DFT results

In experiments on unstrained NiSi (Pnma), the density is 5.99 g/cm³. B20 nickel monosilicide (-4.5% axial strain in the [111] direction) was studied in PBE, where its a-axis lattice constant equals 4.504 Å, its crystallographic density D_x equals 6.325 g/cm^3, its average nearest-neighbor distance equals 2.362 Å, its shortest Si–neighbor distance in the first coordination shell equals 2.311 Å, its distance from Si to its farthest first-shell neighbor equals 2.454 Å and its avg. transverse strain ε_T equals 1.706 %.

HfZrNbS6 (P3m1) (+2.4% (0001) biaxial strain) was studied in PBE+D3(BJ), where its a-axis lattice constant equals 3.605 Å, its c-axis length equals 17.01 Å, its crystallographic density D_x equals 4.814 g/cm^3, its average nearest-neighbor distance equals 2.537 Å, its shortest S–neighbor distance in the first coordination shell equals 2.523 Å and its distance from S to its farthest first-shell neighbor equals 2.552 Å.

InAl2N3 (Cm) (-0.8% (100) biaxial strain) was studied in PBE, where its a-axis lattice constant equals 12.12 Å, its b equals 3.228 Å, its c-axis length equals 7.683 Å, its crystallographic density D_x equals 4.806 g/cm^3, its average nearest-neighbor distance equals 1.937 Å and its shortest Al–neighbor distance in the first coordination shell equals 1.859 Å.

Within PBEsol, Bi4PO4I (C2/m) (+2% (010) biaxial strain) is found to have an a-axis lattice constant of 12.95 Å, a b of 3.812 Å, a c-axis length of 8.316 Å, a crystallographic density D_x of 8.869 g/cm^3, an average nearest-neighbor distance of 2.413 Å and a shortest Bi–neighbor distance in the first coordination shell of 2.208 Å.

Within PBE, MgCd2SeTe2 (P3m1) is found to have an a-axis lattice constant of 4.559 Å, a c-axis length of 11.10 Å, a crystallographic density D_x of 4.847 g/cm^3 and an average nearest-neighbor distance of 2.733 Å.

TiSi3C4 (P3m1) (+1.6% biaxial strain in the (0001) plane) was studied in PBEsol, where its a-axis lattice constant equals 3.172 Å, its c-axis length equals 20.60 Å, its crystallographic density D_x equals 3.333 g/cm^3, its average nearest-neighbor distance equals 1.917 Å, its shortest Ti–neighbor distance in the first coordination shell equals 1.972 Å and its distance from Ti to its farthest first-shell neighbor equals 2.068 Å.

HZO (P-4m2) (-1% axial strain in the [001] direction) was studied in PBEsol, where its a-axis lattice constant equals 3.573 Å, its c-axis length equals 5.103 Å, its crystallographic density D_x equals 8.506 g/cm^3, its average nearest-neighbor distance equals 2.071 Å, its shortest O–neighbor distance in the first coordination shell equals 2.066 Å and its distance from O to its farthest first-shell neighbor equals 2.077 Å.

In experiments on CuZr (Pm-3m), a = 3.262 Å (experimental value quoted from Pearson's handbook). In experiments on CuZr (amorphous, metallic glass), the density is 7.33 g/cm³. Within PBEsol, B2 CuZr is found to have an a-axis lattice constant of 3.225 Å, a crystallographic density D_x of 7.660 g/cm^3 and an average nearest-neighbor distance of 2.793 Å.

RhPd (P4/mmm) (-2.4% axial strain in the [110] direction) was studied in PBEsol, where its a-axis lattice constant equals 2.691 Å, its c-axis length equals 3.848 Å, its crystallographic density D_x equals 12.48 g/cm^3, its average nearest-neighbor distance equals 2.685 Å, its shortest Rh–neighbor distance in the first coordination shell equals 2.685 Å and its distance from Rh to its farthest first-shell neighbor equals 2.726 Å.

Experiment gives PbF2 (Fm-3m) at ambient pressure a = 5.931 Å (diffraction). Experiment gives PbF2 (cubic, Fm-3m) at ambient pressure a density of 7.68 g/cm³. Within PBEsol, PbF2 (Fm-3m) (at 2.5 GPa) is found to have an a-axis lattice constant of 5.839 Å, a crystallographic density D_x of 8.183 g/cm^3, an average nearest-neighbor distance of 2.528 Å and a mean Pb-site bond distance (CN = 8) of 2.528 Å.

In the lab, unstrained LiTaO3 (R3c) shows a density of 7450 kg/m³, or 7.45 g/cm³ (single crystal, trigonal 3m). In the lab, unstrained LiTaO3 (trigonal, R-3c) shows a = 5.22, c = 13.763 Å. Within PBEsol, paraelectric lithium tantalate (+2% axial strain in the [0001] direction) is found to have an a-axis lattice constant of 5.154 Å, a c-axis length of 13.94 Å, a crystallographic density D_x of 7.330 g/cm^3, an average nearest-neighbor distance of 1.966 Å, a shortest Ta–neighbor distance in the first coordination shell of 1.986 Å and a distance from Ta to its farthest first-shell neighbor of 1.986 Å.

In the lab, FeSi (P213) shows a = 4.488 Å (cubic B20 (FeSi type), powder X-ray diffraction with Rietveld refinement) and a density of 6.2 g/cm³ (ε (cubic), 300 K). ε-iron monosilicide was studied in r2SCAN, where its a-axis lattice constant equals 4.405 Å, its crystallographic density D_x equals 6.524 g/cm^3, its average nearest-neighbor distance equals 2.257 Å, its shortest Fe–neighbor distance in the first coordination shell equals 2.257 Å and its distance from Fe to its farthest first-shell neighbor equals 2.701 Å.

In experiments on unstrained SnCu (NiAs type, P63/mmc), a = 4.198, c = 5.096 Å (298 K). NiAs-type SnCu (P63/mmc) (+2.25% axial strain in the [0001] direction) was studied in PBE, where its a-axis lattice constant equals 4.180 Å, its c-axis length equals 5.183 Å, its crystallographic density D_x equals 7.718 g/cm^3, its average nearest-neighbor distance equals 2.665 Å, its shortest Sn–neighbor distance in the first coordination shell equals 2.739 Å and its distance from Sn to its farthest first-shell neighbor equals 2.739 Å.

In the lab, unstrained SiC (α (mainly 6H), P63mc) shows a density of 3216 kg/m³, or 3.216 g/cm³ (ceramic, hot-pressed, Al-based sintering aid). In the lab, unstrained SiC (α, hexagonal, P63mc) shows a = 3.073, c = 15.08 Å. Within PBEsol, moissanite-6H (silicon carbide) (+1.5% (0001) biaxial strain) is found to have an a-axis lattice constant of 3.127 Å, a c-axis length of 15.07 Å, a crystallographic density D_x of 3.131 g/cm^3, an average nearest-neighbor distance of 1.894 Å, a shortest Si–neighbor distance in the first coordination shell of 1.892 Å and a distance from Si to its farthest first-shell neighbor of 1.909 Å.

In experiments on GeO2 (P3121), a = 4.972, c = 5.648 Å (quartz type) and the density is 4.228 g/cm³ (α-quartz type, 298 K). alpha-quartz GeO2 (P3121) was studied in PBE, where its a-axis lattice constant equals 5.089 Å, its c-axis length equals 5.766 Å, its crystallographic density D_x equals 4.031 g/cm^3, its average nearest-neighbor distance equals 1.766 Å and its minimum distance from Ge to any other atom equals 1.766 Å.

Ge2BiSb3Te8 (R3m) (-1% (0001) biaxial strain) was studied in PBE, where its a-axis lattice constant equals 4.288 Å, its c-axis length equals 81.26 Å, its crystallographic density D_x equals 6.700 g/cm^3, its average nearest-neighbor distance equals 3.014 Å, its shortest Bi–neighbor distance in the first coordination shell equals 3.074 Å and its distance from Bi to its farthest first-shell neighbor equals 3.351 Å.

Measurements on LiCoPO4 (olivine, Pnma) find a = 10.195, b = 5.918, c = 4.697 Å (powder XRD, on the paper's own axes). LiCoPO4 (Pnma) (+1.5% uniaxial strain along [010]) was studied in PBE, where its a-axis lattice constant equals 9.103 Å, its b equals 6.438 Å, its c-axis length equals 4.900 Å, its crystallographic density D_x equals 3.720 g/cm^3, its average nearest-neighbor distance equals 1.687 Å and its shortest Co–neighbor distance in the first coordination shell equals 1.987 Å.

TiTaNbCo9 (P4mm) was studied in PBEsol, where its a-axis lattice constant equals 3.568 Å, its c-axis length equals 10.68 Å, its crystallographic density D_x equals 10.41 g/cm^3 and its average nearest-neighbor distance equals 2.507 Å.

As measured, unstrained BaTiO3 (P4mm) has a = 3.992, c = 4.027 Å (powder, 295 K, XRD peak positions) and a density of 6.017 g/cm³ (theoretical (fully dense) density). Within PBEsol, tetragonal perovskite barium titanate (+0.75% (001) biaxial strain) is found to have an a-axis lattice constant of 3.989 Å, a c-axis length of 4.001 Å, a crystallographic density D_x of 6.082 g/cm^3, an average nearest-neighbor distance of 2.098 Å, a distance from O to its farthest first-shell neighbor of 1.998 Å and an out-of-plane strain ε_⊥ for the (001) orientation of -0.880 %.

Within PBEsol, TaNb2C3 (P-6m2) is found to have an a-axis lattice constant of 3.685 Å, a c-axis length of 13.17 Å, a crystallographic density D_x of 8.638 g/cm^3 and an average nearest-neighbor distance of 2.127 Å.

HfZrSe4 (C2/m) was studied in PBE+D3(BJ), where its a-axis lattice constant equals 13.73 Å, its b equals 3.732 Å, its c-axis length equals 6.451 Å, its crystallographic density D_x equals 6.665 g/cm^3, its average nearest-neighbor distance equals 2.671 Å and its cell angle beta (conventional cell) equals 118.0 °.

SnGe3O8 (C2/m) was studied in PBE, where its a-axis lattice constant equals 9.101 Å, its b equals 6.003 Å, its c-axis length equals 4.584 Å, its crystallographic density D_x equals 6.162 g/cm^3, its average nearest-neighbor distance equals 1.924 Å and its cell angle beta (conventional cell) equals 90.83 °.

Within PBE+U, AgMn3NbO6 (R-3c) is found to have an a-axis lattice constant of 9.223 Å and a c-axis length of 11.53 Å.

Measurements on FePt3 (isoferroplatinum, Pm-3m) find a density of 18.42 g/cm³ (calculated from X-ray cell). Within PBEsol, FePt3 (P4/mmm) is found to have an a-axis lattice constant of 3.865 Å, a c-axis length of 3.822 Å, a crystallographic density D_x of 18.64 g/cm^3, an average nearest-neighbor distance of 2.718 Å, a shortest Fe–neighbor distance in the first coordination shell of 2.718 Å and a distance from Fe to its farthest first-shell neighbor of 2.733 Å.